Formula & Symmetry & Case & Functional & Remark & Result & lab value \\
\hline
orthorhombic HgSnSe & Cmme & neutral tin vacancy, 24-atom cell & rev-vdW-DF2 & - & density of states N(E) averaged over approximately E$_{F}$ ± 0.4 eV 0.306 states/eV per atom & - \\
rhombohedral YSc$_{4}$CuS$_{8}$ & R3m & phosphorus substituting for sulfur (next to 1 Cu and 3 Sc), 1 in 16 & MACE-MPA-0 (machine-learned potential) & - & substitutional energy 1.9 eV & - \\
gamma-H$_{2}$CdO$_{2}$ & - & zinc substituting for cadmium, 1 in 6 & LDA & - & calculated widest band gap in the vicinity of the Fermi level 1.584 eV; calculated energy of the lowest unoccupied state relative to the highest occupied state 1.584 eV & H2CdO2 (P-3m1): band gap = 4.45 eV (nanostructure, 40 nm, optical absorption) \\
ZnSe & R3m & (11-20) surface, 4.0 Å film & HSE06 & - & calculated minimum direct energy gap 3.635 eV & bulk ZnSe (F-43m): band gap = 2.58 eV (298 K) \\
MnPd14Ga & P4/mmm & neutral H interstitial, 32-atom cell, from the pure elements & r²SCAN & - & defect formation energy -0.1 eV & - \\
rhombohedral Sc$_{3}$HfPd$_{4}$ & R-3m & (11-20)-oriented surface, 11.6 Å film & PBEsol & - & work function 3.7 eV & - \\
tetragonal ordered Sn$_{0.8}$Ge$_{0.2}$Te & I4 & - & r²SCAN & - & E$_{f}$ -0.2 eV atom⁻¹ & - \\
tetragonal MgPt$_{2}$ & I4$_{1}$/amd & aluminum substituting for magnesium, 1 in 8 & HSE06 & - & density of states N(E) averaged over approximately E$_{F}$ ± 0.4 eV 0.293 states/eV per atom & - \\
monoclinic Ga$_{5}$N$_{2}$As$_{3}$ & C2 & neutral gallium vacancy (site 1 of 3), 30-atom cell & r²SCAN & - & maximum atomic displacement in the host lattice 0.958 Å & - \\
MgZn3Sn2SO7 & P1 & far pair & PBEsol & doubtful: the reference from which the result counts may be unsound & E$_{int}$ of the pair (< 0 for attraction) -0.382 eV & - \\
orthorhombic La$_{2}$GdAl$_{3}$F$_{18}$ & Immm & - & r²SCAN & - & mean atomic volume 17 Å^3/atom & - \\
orthorhombic La$_{3}$Zn$_{2}$Ga & Cmmm & (100)-oriented surface, 7.8 Å film & HSE06 & - & work function 3.1 eV & - \\
orthorhombic YScInN$_{3}$ & Pmmn & - & HISS & - & average electron effective mass 0.41 mₑ & - \\
tetragonal CaLaZn & I4mm & (100)-oriented surface, 5.4 Å film & r²SCAN+SOC & - & density of states N(E) averaged over approximately E$_{F}$ ± 0.2 eV 0.777 states/eV per atom & - \\
orthorhombic LaScNi$_{10}$ & Pmmm & - & r²SCAN & - & density of states N(E) averaged over approximately E$_{F}$ ± 0.4 eV 0.893 states/eV per atom; spin polarisation near the Fermi level -50.53 %; maximum site-projected spin moment 0.528 Bohr magnetons & - \\
LaY4 & R-3m & (0001) surface, 14.4 Å film & r²SCAN & - & surface formation energy 1.0 J/m² & - \\
tetragonal CrTiCN & P4mm & (110)-oriented surface, 10.4 Å film & HSEsol & doubtful: it includes the strain energy of another functional's geometry & surface formation energy 1.9 J/m² & - \\
monoclinic Zr$_{2}$Ti$_{3}$Ge$_{4}$ & P2$_{1}$/c & - & PBEsol & - & density of states N(E) averaged over approximately E$_{F}$ ± 0.4 eV 0.613 states/eV per atom; G$_{VRH}$ 95.96 GPa; polycrystalline Young's modulus (Hill) 235.7 GPa; Poisson's ratio (Hill) 0.228; v$_{L}$ (polycrystal) 6.315 km s⁻¹; v$_{t}$ (polycrystal) 3.748 km s⁻¹ & - \\
rhombohedral CsKOs$_{2}$F$_{12}$ & R-3m & - & SevenNet-0 (machine-learned potential) & - & G$_{VRH}$ 6.48 GPa; polycrystalline Young's modulus (Hill) 17.22 GPa; stiffness matrix element C11 28.30 GPa; stiffness matrix element C12 14.29 GPa; stiffness matrix element C13 8.39 GPa; stiffness matrix element C33 31.26 GPa & - \\
orthorhombic CsK$_{2}$Br$_{3}$ & Immm & (010)-oriented surface, 6.9 Å film & HSE06 & - & surface formation energy 0.1 J/m² & - \\
tetragonal Sc$_{8}$Ta & I4/mmm & neutral native scandium interstitial, 27-atom cell, Ta-rich & HSE06 & doubtful: it includes the strain energy of another functional's geometry & defect formation energy 2.7 eV & - \\
As3Se4 & R-3m & sheet, 2 layers & rev-vdW-DF2 & doubtful & density of states N(E) averaged over approximately E$_{F}$ ± 0.2 eV 0.382 states/eV per atom & - \\
orthorhombic Ta$_{2}$Ru & Fmmm & - & r²SCAN & - & compression modulus 251 GPa & - \\
rhombohedral LiDySe$_{2}$ & R-3m & (11-20)-oriented surface, 4.0 Å film & PBEsol+D3(BJ)+U & - & total magnetic moment per atom 1.2 μ_B/atom & - \\
InAl3BAs5 & R3m & - & PET-OMAD-S (machine-learned potential) & without LO-TO splitting & top zone-centre optical mode 615 cm⁻¹ & - \\
monoclinic Ga$_{2}$Al$_{2}$AsSb$_{3}$ & Pm & lead substituting for gallium (site 4 of 4), 1 in 8 & HSE06 & doubtful: it includes the strain energy of another functional's geometry & substitutional energy 1.7 eV & - \\
RbLi2InCl6 & R-3 & (11-20) surface, 6.4 Å film & PBEsol & - & ionization potential 7.1 eV & - \\
orthorhombic CsK$_{2}$Au$_{2}$ & Cmc2$_{1}$ & - & r²SCAN & - & cell parameter a 5.184 Å; lattice parameter b 15.55 Å; c lattice constant 9.949 Å; volumetric mass density 5.012 g/cm3; mean distance to the closest neighbouring atom 3.242 Å; shortest nearest-neighbor distance 2.845 Å & - \\
rock-salt ZnO & Fm-3m & Na substituting for Zn, 1 in 27 & PBE0-1/3 & doubtful: the k-mesh, or the interpolation on it, may be too coarse & calculated widest band gap in the vicinity of the Fermi level 3.708 eV & undoped ZnO (wurtzite): band gap = 3.44 eV (direct, T up to about 10 K) \\
tetragonal Mg$_{4}$Au$_{5}$Cu & P4/mmm & lithium substituting for magnesium (8-fold site), 1 in 16 & MS-PBEl & doubtful: it includes the strain energy of another functional's geometry & substitutional energy 0.2 eV & - \\
ScCoFeGe2 & I-4m2 & Zn substituting for Fe, 1 in 5 & PBEsol & - & density of states N(E) averaged over approximately E$_{F}$ ± 0.4 eV 0.777 states/eV per atom & - \\
delafossite copper aluminum oxide & R-3m & arsenic substituting for oxygen, 1 in 14 & PBEsol & - & total spin moment per cell 1 Bohr magnetons; maximum site-projected spin moment 0.196 Bohr magnetons & - \\